First-principles data

mTASK gives CdCl2-type cobalt chloride (geometry from r2SCAN+U with rVV10 dispersion) a calculated band gap of 2.76 eV. Experimentally, CoCl2 (R-3m) has an optical gap of 3.35 eV (single crystal, charge-transfer absorption edge). r2SCAN+D3 predicts that AlB2-type magnesium diboride has a volume of 9.4 Å³ per atom. As measured, MgB2 (P6/mmm) has a volume of 9.68 Å³/atom (diffraction). MS2 gives spinel-type potassium tetracyanozincate a lattice constant a of 12.546 Å. Measurements on it find a = 12.5 Å (spinel). revPBE+D3 gives perovskite potassium nickel trifluoride in Pm$\bar{3}$m a formation energy of -2.15 eV per atom. B3LYP predicts that TiCu$_2$Rb$_2$S$_4$ in P4$_2$/mcm (r²SCAN-relaxed geometry) has a calculated band gap of 3.05 eV. As measured, TiCu2Rb2S4 (P42/mcm) has a band gap of 2.19 eV (optical absorption). revPBE+D3 gives montebrasite (LiAlPO$_5$H) a volume of 8.9 Å³ per atom. When it is measured, the volume is 8.90 Å³/atom (diffraction). r2SCAN+D4 predicts that vuorelainenite (V$_2$MnO$_4$) has a lattice constant a of 8.446 Å. As measured, it has a = 8.52 Å (cubic spinel, 298 K). r2SCAN+D3 predicts that Cu$_2$La in P6/mmm has a volume of 20.1 Å³ per atom. As measured, it has a volume of 20.76 Å³/atom (diffraction). B3LYP predicts that KTP-type potassium titanyl arsenate has a calculated least direct gap of 5.25 eV. In the lab, KTiO(AsO4) (Pna21) shows an optical gap of 3.22 eV (along b, polarized transmission). SCAN predicts that CsO12Se2Ta3 in P-3m1, No. 164 has a formation energy of -2.32 eV per atom. HSEsol gives spinel ZnCr2S4 in Fd-3m (remark: without LO-TO splitting) a highest zone-center phonon frequency of 398 cm⁻¹. revPBE+D3 predicts that NiCeC$_2$ in Amm2 has a spin moment of Ce of 0.28 μB. Measurements on NiCeC2 (Amm2) find an ordered moment of 0.25 μB (orthorhombic NiCeC2 type, for Ce, neutron diffraction). BLYP predicts that pyrochlore lanthanum zirconate has an isotropic shear modulus of 80.5 GPa, an isotropic Young's modulus of 205 GPa, an isotropic Poisson's ratio of 0.271, an elastic constant C11 of 254 GPa, an elastic constant C12 of 95.9 GPa and an elastic constant C13 of 95.9 GPa. Experiment gives it a shear modulus of 94.2 GPa (pyrochlore, ceramic, 298 K, fully dense value, ultrasonic pulse-echo), a Young's modulus of 236.2 GPa (polycrystal, 95.5% dense, pulse-echo) and a Poisson's ratio of 0.28. r2SCAN-L gives Zr$_2$Ba$_3$S$_7$ in P4$_2$/mnm a volume of 26.7 Å³ per atom. In experiments on Zr2Ba3S7 (P42/mnm), the volume is 26.32 Å³/atom (153 K, diffraction). PBE+D3 predicts that Heusler LiPd2Ge in Fm-3m has a lattice constant a of 5.983 Å. Experimentally, it has a = 6.01 Å (Heusler (L2_1A type), X-ray diffraction). BEEF-vdW predicts that TiBe12 in I4/mmm has a lattice constant a of 7.317 Å and a lattice constant c of 4.158 Å. As measured, TiBe12 (I4/mmm) has a = 7.35, c = 4.19 Å (D2b, alternative cell to larger D2a cell). vdW-DF2 predicts that WB4 in P63/mmc has a bulk modulus of 268 GPa. As measured, WB4 (hexagonal hP10, P63/mmc) has a bulk modulus of 262.5 GPa (single crystal, 295 K, single-crystal X-ray diffraction under pressure to 54 GPa). BLYP predicts that spinel Sn3N4 in Fd-3m has a bulk modulus of 137 GPa. In experiments on it, the bulk modulus is 149 GPa (γ, spinel, equation of state). LAK predicts that zircon-type yttrium chromate(V) has a lattice constant a of 7.164 Å and a lattice constant c of 6.297 Å. As measured, it has a = 7.089, c = 6.281 Å (zircon, 300 K, powder XRD). PBE+D3 gives Zr5Ge3 in P63/mcm a lattice constant a of 8.015 Å and a lattice constant c of 5.550 Å. In the lab, it shows a = 7.99 Å (Mn5Si3 type, at 31.2% Ge). vdW-DF2 predicts that L12 Pt$_3$Y in Pm$\bar{3}$m has a volume of 19.4 Å³ per atom. In experiments on it, the volume is 16.84 Å³/atom (diffraction). GGA-PBE predicts that alpha-cerium dicarbide has a lattice constant a of 3.771 Å and a lattice constant c of 6.314 Å. Measurements on CeC2 (I4/mmm) find a = 3.88, c = 6.46 Å (CaC2 type). r2SCAN+rVV10 predicts that LiBH4 in Pnma has a formation energy of -0.38 eV per atom. In experiments on it, the formation enthalpy is -45.6 kcal/mol (298 K). revPBE+D3 predicts that MgCu2-type Zn$_2$Zr has a spin moment of Zr of 0.54 μB.